Calculated properties

[vdW-DF2] magnesium cadmium zinc oxide MgCd2ZnO4 [P1], neutral Zn monovacancy, pure-element reservoirs, 32-atom supercell (remark: doubtful: it includes the strain energy of another functional's geometry): E_form = 6.00 eV
[r²SCAN+rVV10] Ca-Y-Ni compound CaY3Ni8 [Cm], substitutional Fe impurity at the Ni site (site 3 of 4), substituted fraction x = 1/24: average DOS within approximately ±0.4 eV of the Fermi level = 0.708 states/eV per atom, spin polarization P close to the Fermi level = -15.31 %, net spin magnetic moment per cell = 3.907 μB, largest on-site spin moment = 2.877 μB
[TM] TiRh3 [Pm-3m], Lu substituting for Ti, 25% Lu: average DOS within approximately ±0.4 eV of the Fermi level = 0.925 states/eV per atom
[r²SCAN0] TiSi2C3 [P3m1], neutral Si on the C site (next to 1 Si and 3 Ti), supercell of 54 atoms: calculated largest spacing between adjacent energy levels near the Fermi level = 2.358 eV, calculated energy gap between occupied and unoccupied states = 2.358 eV
[DFT (LDA)] Zr-Pd-Au-Zn compound Zr3PdAu2Zn3 [P-62m]: average DOS within approximately ±0.4 eV of the Fermi level = 0.695 states/eV per atom
[DFT-PBEsol] Fe-Rh-Al compound FeRh2Al8, (001) surface slab, film thickness ~11 Å, plane indexed on the ordered lattice, Ga replacing the outermost Al atoms: average DOS within approximately ±0.2 eV of the Fermi level = 0.279 states/eV per atom, largest on-site spin moment = 0.785 μB
[r²SCAN+SOC] YSc2PtGa3Ge2(0 1 0) surface [Amm2], 17.8 Å slab (remark: doubtful: it includes the strain energy of another functional's geometry): surface energy γ = 0.89 J/m2
[DFT (LDA)] lithium zinc gallium sulfide LiZn2GaS4 [I-42m], substitutional Al impurity at the Zn site, substituted fraction x = 1/8: calculated largest spacing between adjacent energy levels near the Fermi level = 2.291 eV, calculated energy gap between occupied and unoccupied states = 0.000 eV
[DFT (r2SCAN)] chalcopyrite CuInS2, substitutional P impurity at the In site, substituted fraction x = 1/8: lattice parameter a = 5.498 Å, lattice parameter c = 11.12 Å, average distance from the impurity site to the 4 nearest atoms = 2.440 Å, per-atom volume change ΔV/V0 = -0.999 %
[r²SCAN+D4] potassium indium bromide K4InBr5 [I4/m]: electron effective mass = 0.52 m₀
[DFT-PBEsol] strontium tin oxide Sr2SnO4 [P42/ncm], substitutional Ru impurity at the Sn site, substituted fraction x = 1/4: net spin magnetic moment per cell = 2 μB, largest on-site spin moment = 1.156 μB
[DFT-PBEsol] Ca-Mg-Sn compound CaMgSn6 [P4/mmm]: average DOS within approximately ±0.4 eV of the Fermi level = 0.457 states/eV per atom
[r²SCAN+rVV10] Ba2Sr2Cu [P4/mmm]: average DOS within approximately ±0.4 eV of the Fermi level = 1.039 states/eV per atom
[DFT (r2SCAN)] TaWS2Se2, sheet: average DOS within approximately ±0.4 eV of the Fermi level = 0.422 states/eV per atom
[DFT (r2SCAN)] Cu2GeTe3 [Cm], substitutional Sn impurity at the Te site (next to 2 Cu and 2 Ge), substituted fraction x = 1/15: average DOS within approximately ±0.4 eV of the Fermi level = 0.236 states/eV per atom
[hybrid DFT (HSE06)] barium yttrium nickel oxide BaY2NiO5 [Immm], (1 0 0) facet, 3.7 Å slab (remark: not the ground state): nearest-neighbor distance averaged over all atoms = 2.169 Å, distance between the top and bottom atomic planes of the slab = 2.631 Å, minimum interatomic distance = 2.048 Å
[DFT-PBEsol] ZnHgGe2P3As [P1]: formation energy from the elements = -0.09 eV per atom
[DFT (r2SCAN)] Cd6HgS4Se3 [R3m], substitutional Zn impurity at the Cd site (site 4 of 6), substituted fraction x = 1/18: substitutional energy = -0.24 eV
[r²SCAN+SOC] Sn3Ge2 [Cm], As substituting for Ge (next to 3 Ge and 1 Sn), 1 in 12: average DOS within approximately ±0.4 eV of the Fermi level = 0.117 states/eV per atom
[PET-OMat-S (machine-learned potential)] Ta-W-Cr compound Ta3W4Cr [P4/mmm]: G_VRH = 79.74 GPa, Young's modulus (Voigt–Reuss–Hill average) = 216.1 GPa, elastic constant C11 = 378.2 GPa, elastic constant C12 = 186.0 GPa, elastic constant C13 = 183.8 GPa, elastic constant C33 = 368.6 GPa
[r²SCAN+rVV10] zinc-blende HgSe [F-43m], substitutional Au impurity at the Hg site, substituted fraction x = 1/16: calculated energy gap between occupied and unoccupied states = 0.000 eV
[DFT (r2SCAN)] YWO4 [C2/c], (010) surface, 10.9 Å film: surface energy γ = 0.85 J/m2
[hybrid DFT (HSE06)] V-Pd compound V2Pd [Fd-3m], neutral interstitial N, supercell of 24 atoms, under palladium-rich conditions (remark: doubtful: it includes the strain energy of another functional's geometry): E_form = 0.26 eV
[r²SCAN+D3(BJ)-ATM] La-Ag-Ga compound La2AgGa10 [C2/m], substitutional Zn impurity at the Ga site (site 1 of 4), substituted fraction x = 1/40: average DOS within approximately ±0.4 eV of the Fermi level = 0.267 states/eV per atom
[r²SCAN+rVV10] Li4Ca2MgSi2N6 [C2/m], substitutional Pt impurity at the Li site, substituted fraction x = 1/12: net spin magnetic moment per cell = 1 μB, largest on-site spin moment = 0.286 μB
[hybrid DFT (HSE06)] ordered Mg0.875Zn0.125O [Cm], neutral O monovacancy (site 2 of 8), pure-element reservoirs, 32-atom supercell: E_form = 5.62 eV
[DFT-PBEsol] yttrium aluminium monoclinic (Y4Al2O9): mean bond length at the Al site for 4-fold coordination = 1.754 Å
[DFT (r2SCAN)] TlCdSbCl6(11-20) surface [P312], 10.2 Å slab: nearest-neighbor distance averaged over all atoms = 2.550 Å, distance between the top and bottom atomic planes of the slab = 10.36 Å, minimum interatomic distance = 2.424 Å
[r²SCAN+SOC] Sc-Mo-Ga compound Sc2MoGa5 [I4mm], (1 0 0) facet, 15.3 Å slab: work function Φ = 4.43 eV
[DFT (r2SCAN)] Ta-Os compound Ta3Os [P4/mmm]: power reflection coefficient at 589 nm = 52.37 %, refractive index n (λ = 589 nm) = 3.424, optical constant k at λ = 589 nm = 3.030, refractive index n (λ = 193 nm) = 1.850, optical constant k at λ = 193 nm = 3.155
[DFT (LDA)] zirconium niobium tin sulfide ZrNbSn2S8 [Pm], substitutional Al impurity at the Sn site (site 2 of 2), substituted fraction x = 1/8: average DOS within approximately ±0.4 eV of the Fermi level = 0.216 states/eV per atom
[DFT-PBEsol] Fe2P-type Pd2Si: atomic volume = 13.9 Å³ per atom [measured: volume = 13.94 Å³/atom (diffraction)]